Calculated properties

We ran DFT-PBEsol on ordered In0.4Al0.6P (I-4m2) and found that its atomic volume is 22 Å³/atom.
We ran DFT-HSE06 on TiGeO4 (I-4m2) and found that its atomic volume is 11 Å³/atom.
When LaFCl2 (P63/mmc) is calculated with r2SCAN+D3(BJ), the atomic volume is 24 Å³/atom.
We ran DFT-HSE06 on Pd2Al3Sn (Pn-3m) and found that its atomic volume is 18 Å³/atom.
When MgHgTe2 (P-4m2) is calculated with PET-MAD-S 1.6 (machine-learned potential), the atomic volume is 35 Å³/atom.
We ran MACE-MPA-0 (machine-learned potential) on Mg2ZnCd2O5 (Imm2) and found that its atomic volume is 14 Å³/atom.
We ran Stillinger-Weber (force field) on ordered Cd0.4Hg0.4Zn0.2S (R3m) ((0001) biaxial strain, ε = -0.75%) and found that its atomic volume is 24 Å³/atom.
We ran SevenNet-l3i5+D3(BJ) (machine-learned potential) on Cs2LiAlCl6 (Fm-3m) and found that its atomic volume is 25 Å³/atom.
When ordered WSi0.75Ge1.25 (Imm2) is calculated with PET-OMAD-S (machine-learned potential), the atomic volume is 14 Å³/atom.
When In2Al2PBi3 (P-4m2) is calculated with DFT-r2SCAN, the atomic volume is 32 Å³/atom.
We ran BLYP on YTaN2 (R-3m) and found that its atomic volume is 13 Å³/atom.
We ran PBEsol+D3(BJ) on KAlSnO4 (I-4) and found that its atomic volume is 17 Å³/atom.
We ran DFT-HSE06 on CrAlH6 (R-3) and found that its atomic volume is 8 Å³/atom.
When unstrained SiO2 (P3121) is measured, the volume is 12.58 Å³/atom (diffraction). When β-cristobalite silicon dioxide (I-42d) (-1% [110] uniaxial strain) is calculated with DFT-PBEsol, the atomic volume is 15 Å³/atom.
When LaBiO2Se (P21/m) (+3% [001] uniaxial strain) is calculated with DFT-PBEsol, the atomic volume is 21 Å³/atom.
We ran DFT-PBEsol on Na2SnSTe2 (P3m1) and found that its atomic volume is 27 Å³/atom.
We ran DFT-PBEsol on In3P2As (P3m1) and found that its atomic volume is 26 Å³/atom.
When Co2RuSi2 (I4/mmm) ((001) biaxial strain, ε = -1%) is calculated with mBEEF, the atomic volume is 12 Å³/atom.
We ran DFT-PBEsol on CaRhCoP2 (I-4m2) and found that its atomic volume is 14 Å³/atom.
In experiments on unstrained Ca2Ge (P63mc), the volume is 31.39 Å³/atom (diffraction). We ran PET-OMat-S (machine-learned potential) on cubic dicalcium germanide ((001) biaxial strain, ε = +1.5%) and found that its atomic volume is 32 Å³/atom.
We ran DFT-r2SCAN on In3GaAs4 (Pmm2) and found that its atomic volume is 27 Å³/atom.
When Ba4PbO5 (I4) is calculated with DFT-HSE06, the atomic volume is 21 Å³/atom.
When Cu2CdSiS4 (Pmn21) at ambient pressure is measured, the volume is 19.24 Å³/atom (diffraction). When Cu2CdSiS4 (Pmn21) (at 10 GPa) is calculated with DFT-PBEsol, the atomic volume is 17 Å³/atom.
When In5SnSb3Te (P1) (-3.6% [010] uniaxial strain) is calculated with DFT-r2SCAN, the atomic volume is 35 Å³/atom.